1. Cu4SiGeS6 (#1): r²SCAN lattice parameter a 6.365 Å, unit cell dimension b 6.369 Å, unit-cell parameter c 6.411 Å, density 4.242 g cm⁻³, average nearest-neighbor distance 2.200 Å
2. OsCdBr6 (#148): r²SCAN lattice parameter a 6.520 Å, unit-cell parameter c 17.61 Å, density 6.010 g cm⁻³, average nearest-neighbor distance 2.524 Å
3. Ga2CdAu2La (#164): r²SCAN lattice parameter a 4.472 Å, unit-cell parameter c 7.317 Å, density 10.28 g cm⁻³, average nearest-neighbor distance 2.766 Å, shortest La–X distance (X in the first shell) 3.274 Å, longest La bond length in the first coordination shell 3.659 Å
4. CdLi2Te2 (#11), under 1 GPa pressure: r²SCAN lattice parameter a 4.479 Å, unit cell dimension b 4.471 Å, unit-cell parameter c 13.03 Å, density 4.859 g cm⁻³, average nearest-neighbor distance 2.807 Å, shortest Te–X distance (X in the first shell) 2.758 Å
5. PdCoV6 (#200): r²SCAN lattice parameter a 4.707 Å, density 7.501 g cm⁻³, average nearest-neighbor distance 2.379 Å
6. Ag5Sc (#12), -1% biaxial strain parallel to (010): r²SCAN lattice parameter a 9.247 Å, unit cell dimension b 4.095 Å, unit-cell parameter c 5.930 Å, density 9.078 g cm⁻³, average nearest-neighbor distance 2.910 Å, shortest Ag–X distance (X in the first shell) 2.907 Å
7. PbCaBa (#62): r²SCAN lattice parameter a 8.950 Å, unit cell dimension b 5.356 Å, unit-cell parameter c 9.743 Å, density 5.470 g cm⁻³, average nearest-neighbor distance 3.393 Å, shortest Ba–X distance (X in the first shell) 3.622 Å
8. AgCu2Ga (#123): PBEsol (remark: doubtful) lattice parameter a 4.011 Å, unit-cell parameter c 3.367 Å
9. Cr2Fe (Fmmm): PBEsol lattice parameter a 2.853 Å, unit cell dimension b 3.894 Å, unit-cell parameter c 11.87 Å, density 8.048 g cm⁻³, average nearest-neighbor distance 2.414 Å, shortest Fe–X distance (X any atom) 2.414 Å
10. W2LaSi2C (#123): r²SCAN lattice parameter a 4.231 Å, unit-cell parameter c 5.490 Å, density 9.710 g cm⁻³, average nearest-neighbor distance 2.334 Å
11. Sc4GaC2Pb (P-6m2): r²SCAN lattice parameter a 3.359 Å, unit-cell parameter c 14.73 Å, density 5.546 g cm⁻³, average nearest-neighbor distance 2.495 Å
12. Ag6AsPS6 (#146), under 1.5 GPa pressure: r²SCAN lattice parameter a 10.55 Å, unit-cell parameter c 8.936 Å, density 5.468 g cm⁻³, average nearest-neighbor distance 2.302 Å, shortest As–X distance (X in the first shell) 2.278 Å, longest As bond length in the first coordination shell 2.278 Å
13. PtZr3Hf3Sb2 (#189), -0.5% biaxial strain parallel to (11-20): r²SCAN lattice parameter a 7.765 Å, unit-cell parameter c 3.675 Å, density 10.75 g cm⁻³, average nearest-neighbor distance 2.844 Å, shortest Hf–X distance (X in the first shell) 2.668 Å, longest Hf bond length in the first coordination shell 2.672 Å
14. Sn3TiSSe7 (#156): r2SCAN+D3(BJ) lattice parameter a 3.743 Å, unit-cell parameter c 24.57 Å, density 5.507 g cm⁻³, average nearest-neighbor distance 2.650 Å, shortest Sn–X distance (X in the first shell) 2.598 Å, longest Sn bond length in the first coordination shell 2.690 Å
15. Mn3PtPdNi7 (Pmmm), at 1.5 GPa: PBEsol lattice parameter a 3.637 Å, unit cell dimension b 3.654 Å, unit-cell parameter c 10.46 Å, density 10.48 g cm⁻³, average nearest-neighbor distance 2.483 Å, shortest Pd–X distance (X in the first shell) 2.578 Å
16. C10H8N2 (#14): r2SCAN+D3(BJ) lattice parameter a 3.866 Å, unit cell dimension b 9.193 Å, unit-cell parameter c 11.43 Å, density 1.278 g cm⁻³, average nearest-neighbor distance 1.163 Å, lattice angle β of the conventional cell 91.54 ° [lab value: a = 3.975, b = 9.263, c = 11.591 Å (100 K, diffraction, on the paper's own axes)]